* Y3SnTe2 (Immm): r²SCAN density of states within about 0.4 eV of the Fermi level 0.327 states/eV per atom
* NbSnTa (I4mm), (100) surface plane, 12.3-Å-thick slab: r2SCAN+SOC work function 3.92 eV
* Se2Si (Ibam), Sn incorporated on the Si sublattice (Sn(Si)), 10% Sn doping: HSE06+D3 lattice constant a 5.898 Å, lattice constant b 10.50 Å, lattice constant c 5.945 Å, mean distance from the doped site to its 4 nearest neighbours 2.526 Å, change in volume per atom 2.425 %
* In3GaAs4 (Amm2): HISS calculated widest gap near the Fermi level 0.924 eV, calculated gap between filled and empty levels 0.924 eV [measured: In3GaAs4 (alloy, F-43m): band gap 0.57 eV (13 K, photoluminescence)]
* C40 Si2Ta: HSEsol volume 14.2 Å³ per atom [measured: volume 14.47 Å³/atom (diffraction)]
* K3Cd3OCl8 (P1), far pair: PBEsol (remark: doubtful: the cells may differ in a second way, such as a distortion that only some of them made, so their differences needn't come from the stated change) interaction energy of the pair (negative for attraction) -0.037 eV
* In7P5Sb2 (R3m), neutral In vacancy (V(In)) (site 2 of 7), 42-atom simulation cell, with respect to the elemental phases: r²SCAN (remark: doubtful) defect formation energy 4.17 eV
* Mg2ZnSi (Amm2), (010) surface, 9.7 Å film: BLYP work function 3.76 eV